DFT results

| compound | space group | case | functional | remark | result | lab value |
|---|---|---|---|---|---|---|
| EuMoBC | Pnma | - | PBE+U | - | a 5.809 angstrom; cell length b 4.086 angstrom; c 10.49 angstrom | - |
| KNa2SbCl6 | P4/m | - | r2SCAN+rVV10 | doubtful: it includes the strain energy of another functional's geometry | heat of formation -1.54 eV per atom | - |
| GeSiO4 | Cmmm | +1.6% biaxial strain in the (001) plane | rigid-ion Morse (force field) | - | energy relative to the unstrained structure 6.237 meV per atom; half-trace of the in-plane stress tensor (compression negative) 6.741 GPa | - |
| La2MnSnO6 | C2/m | - | PBEsol | - | largest on-site spin moment 3.967 Bohr magnetons | - |
| LaYCl₆ | P-6 | +3% biaxial strain in the (0001) plane | r²SCAN | - | a 7.687 angstrom; c 4.085 angstrom; calculated density 3.499 g/cm^3; average distance from each atom to its closest neighbor 2.846 angstrom; d_min(Cl–first shell) 2.801 angstrom; maximum first-shell Cl–neighbour separation r_max 3.494 angstrom | - |
| ordered SnCd₀.₅Zn₀.₅O₂ | P4/mmm | - | optB88-vdW | - | heat of formation -1.12 eV per atom | - |
| Ga2PAs | R3m | on the lattice of In2PAs | r2SCAN+D3(BJ) | - | calculated bandgap energy 0.00 eV | unstrained Ga2PAs (alloy, F-43m): band gap 2.0 eV (300 K) |
| ordered GaTe₀.₅Se₀.₅ | P3m1 | +0.8% biaxial strain in the (0001) plane | PBE+D3(BJ) | - | relative change in the (0001) interplanar spacing -0.578 % | - |
| PbHfBa₂O₆ | I4/m | - | SevenNet-l3i5 (machine-learned potential) | - | heat of formation -2.55 eV per atom | - |
| ordered PbZr₀.₅Ti₀.₅O₃ | Pmm2 | - | LDA | doubtful: it includes the strain energy of another functional's geometry | heat of formation -2.69 eV per atom | - |
| Al5GaAs6 | P31m | - | r²SCAN | - | mean atomic volume 22.9 Å³/atom | - |
| GePbCSn | R3m | - | LDA | - | electronic density of states near the Fermi level (within about 0.2 eV) 0.191 states/eV per atom; average vF 4.801 10⁵ m/s | - |